Calculated properties

r2SCAN+rVV10 run on InSnSiN3 [P63, #173] finished: magnetic moment per atom = 0.00 Bohr magnetons per atom
r2SCAN run on Ti3VN4 [Pm-3m, #221] finished: shear modulus = 202 GPa, Young's modulus of elasticity = 491 GPa
r2SCAN, initial state alone run on Bi3InTe6 [P2/m], element: In finished: mean initial-state In 3d5/2 core-level binding energy = 444.59 eV, span of 3d5/2 core-level energies over all indium sites without final-state effects = 1.01 eV
r2SCAN run on MgPtF5 [P1, #1] finished: crystal density = 4.90 g cm⁻³, energy relative to competing phases = 171 meV per atom, E_coh = 4.00 eV/atom
r2SCAN run on Ti3SiN2 [P63/mmc, #194] finished: formation energy from the elements = -1.52 eV/atom
r2SCAN run on CsCuFe2Se3S [Pc] finished: magnetic moment per atom = 0.00 Bohr magnetons per atom
r2SCAN run on CuTaO3 [C2/m, #12] finished: shear modulus = 32 GPa, Young's modulus of elasticity = 81 GPa
PBEsol run on MgCrN2 [R-3m, #166] finished: incompressibility = 216 GPa
HSE06 run on NaLiS [P4/nmm, #129] finished: cell volume per atom = 17.4 Å³ per atom
r2SCAN+U run on CaY2Ti2O7 [Cm] finished: shear modulus = 60 GPa, Young's modulus of elasticity = 161 GPa
r2SCAN+U run on CaMn2GeN4 [P21/c, #14] finished: formation energy from the elements = -0.51 eV/atom
r2SCAN run on Fe2GeO5 [Cc, #9] finished: cell volume per atom = 10.1 Å³ per atom
r2SCAN+U run on Cu2FeRh3O7 [P-1] finished: stabilisation energy of the lowest-energy order found (collinear or non-collinear) with respect to the candidate's own magnetic order = 0.0 meV per magnetic atom, energy gain of noncollinear order at fixed geometry = 0.0 meV per magnetic atom, stabilisation energy of non-collinear magnetic order with respect to the lowest-energy collinear order = 0.0 meV per magnetic atom, noncoplanar energy gain ΔE vs. the lowest collinear or coplanar spin arrangement = 0.0 meV per magnetic atom, stabilisation of the most favourable collinear or non-collinear magnetic structure with respect to FM = 143 meV per magnetic atom, μ₀M (noncollinearity allowed) = 0.00 T
r2SCAN run on AuIrO4 [P2/m, #10] finished: formation energy from the elements = -0.43 eV/atom
r2SCAN+rVV10 run on GeW2S6 [Pm, #6] finished: cell volume per atom = 20.0 Å³ per atom
r2SCAN+rVV10 run on CuMgAlTe3 [P21/c] finished: cell volume per atom = 27.2 Å³ per atom
r2SCAN+rVV10 run on InHfPSe6 [P1, #1] finished: magnetic moment per atom = 0.00 Bohr magnetons per atom
r2SCAN run on Ti2Zn3Si [Pmma, #51] finished: crystal density = 6.10 g cm⁻³, energy relative to competing phases = 103 meV per atom, E_coh = 3.40 eV/atom, density of states at the Fermi level = 0.42 per eV per atom
r2SCAN run on Ni4Pt3 [R3, #146] finished: crystal density = 15.12 g cm⁻³, energy relative to competing phases = 49 meV per atom, E_coh = 5.16 eV/atom, density of states at the Fermi level = 1.13 per eV per atom
r2SCAN run on GaZr3N5 [P63/mmc, #194] finished: crystal density = 5.85 g cm⁻³, energy relative to competing phases = 217 meV per atom, E_coh = 6.21 eV/atom
r2SCAN run on Co2B [Immm], no spin finished: cell volume per atom = 9.1 Å³ per atom; vs experimental value: Co2B (I4/mcm): volume = 8.85 Å³/atom (diffraction)
r2SCAN run on W3N5 [Cmcm, #63] finished: magnetic moment per atom = 0.00 Bohr magnetons per atom
r2SCAN run on rubidium polyphosphate (RbPO3) [P1, #1] finished: shear modulus = 10 GPa, Young's modulus of elasticity = 27 GPa
r2SCAN+U+rVV10 run on Bi2CoO5 [P1] finished: formation energy from the elements = -1.26 eV/atom
r2SCAN run on Y2FeNi2 [Cmce, #64] finished: magnetic moment per atom = 0.00 Bohr magnetons per atom
r2SCAN run on MnPd5As [P4/mmm, #123] finished: formation energy from the elements = -0.45 eV/atom
the RPA on formation and cohesion (on r2SCAN's orbitals) run on Ti4GaB6 [Cmmm, #65] finished: cohesive energy in the random-phase approximation = 5.86 eV/atom
r2SCAN+rVV10 run on Fe2RuP4 [Pmn21, #31] finished: formation energy from the elements = -0.50 eV/atom
r2SCAN run on Li4O(O2) [Pnma, #62] finished: formation energy from the elements = -1.64 eV/atom
r2SCAN run on TiTa2VCr5 [Imm2, #44] finished: shear modulus = 94 GPa, Young's modulus of elasticity = 248 GPa
r2SCAN run on NiPdB [Pmn21, #31] finished: mass of S taken up in step 1 relative to initial sample mass = 54.7 %
r2SCAN run on Fe18C5 [P312, #149] finished: site magnetic moment (max.) = 2.62 Bohr magnetons, saturation magnetic polarisation Js = 2.11 T, magnitude of the spin polarisation of the Fermi-level density of states = 59 %, energy of the lowest non-ferromagnetic order relative to the ferromagnetic state = 46 meV per magnetic atom